* PbSO4 (Pmn21): rSCAN m_e* 0.79 m0
* LaNbO₄ (Cmmm), lattice fixed to that of YNbO₄: DFT-PBE mean nearest-neighbour distance 1.996 Å, average of the 6 shortest interatomic distances from the La site 2.292 Å
* CoNi₃Si₄ (R3): DFT-r2SCAN density of states N(E) averaged over approximately E_F ± 0.2 eV 0.264 states/eV per atom
* SnGe₂O₆ (C222): DFT (LDA) m_e* 0.40 m0
* SrBaTi₂O₆ (Amm2): SCAN (remark: doubtful: it includes the strain energy of another functional's geometry) E_f -3.52 eV atom⁻¹
* TaRuPtCo (Pmmm), pressure: 7.5 GPa: DFT-PBE density of states N(E) averaged over approximately E_F ± 0.2 eV 0.674 states/eV per atom, mean Fermi speed 3.790 10⁵ m/s
* β-V₂H (C2/m): optB88-vdW density of states N(E) averaged over approximately E_F ± 0.2 eV 0.734 states/eV per atom, mean Fermi speed 3.351 10⁵ m/s
* RbKRhF₆ (F4̄3m), -0.75% uniaxial strain parallel to [001]: DFT-PBEsol volume 16.4 Å3/atom
* InGaAs2 (Cm), Cm order with 39% unlike pairs: DFT-PBEsol energy per atom referenced to the Cm-ordered phase with 56% unlike pairs 3.689 meV per atom
* Rb₃K₃Ag₂O₂ (P4mm): DFT-r2SCAN (remark: doubtful) m_e* 0.35 m0
* Mg₂CdZn₂O₅ (R3m), +1.5% uniaxial strain parallel to [0001]: DFT-HSE06 calculated E_g 2.04 eV
* SbBiSe2Te (R3m): DFT (LDA) E_f -0.26 eV atom⁻¹
* TaSbO₅ (P1), P1 configuration, 33% heteroatomic pairs: MACE-MPA-0 (machine-learned potential) volume 14.2 Å3/atom
* macedonite (PbTiO₃), biaxially strained by -1% in the (110) plane: DFT-PBEsol volume 12.5 Å3/atom [observed: unstrained PbTiO3 (P4mm): volume = 12.63 Å³/atom (diffraction)]
* TiWVN₃ (Imm2): DFT-r2SCAN ρ 9.454 g/cm^3, mean nearest-neighbour distance 2.064 Å, a-axis length 2.962 Å, unit-cell parameter b 4.205 Å, lattice constant c 9.157 Å, average of the 6 shortest interatomic distances from the W site 2.151 Å
* W₃Ti (R3̄m): LDA (VWN) density of states N(E) averaged over approximately E_F ± 0.2 eV 0.839 states/eV per atom, mean Fermi speed 5.008 10⁵ m/s
* TiCrO₄ (Pmn2₁), [010], [001] shear strain component = +1.5%: DFT-r2SCAN total magnetic moment per atom 0.33 μB per atom
* Y₂ScInN₄ (R3m): PET-MAD-S 1.6+D3(BJ) (machine-learned potential) B_0 170 GPa
* Mn₂Fe₂Co (Cm): optB88-vdW (remark: doubtful) total magnetic moment per atom 0.29 μB per atom
* argutite (GeO₂): DFT-PBEsol volume 9.4 Å3/atom [observed: volume = 9.23 Å³/atom (diffraction)]
* HfTiO₄ (I4₁md), +2.25% equibiaxial strain in (001), other strain components zero: TPSS calculated E_g 2.36 eV [observed: HfTiO4 (orthorhombic, Pbcn): optical gap = 3.42 eV (film, annealed, indirect allowed transition, XPS Hf:Ti 0.38:0.62, optical absorption)]
* Tl₂NiF₅ (Cmcm): DFT-r2SCAN calculated E_g sampled on the k-grid (possibly larger than the full-zone gap, set to 0 when less than 0.1 eV) 0.39 eV
* Ga₂TeSe (R3m), biaxially strained by -1.2% in the (0001) plane: rev-vdW-DF2 softest optical mode frequency at q = 0 (negative if unstable) 49.78 cm-1
* Y6ScInN8 (C2/m), +0.75% uniaxial strain along [001]: DFT-PBE volume 14.2 Å3/atom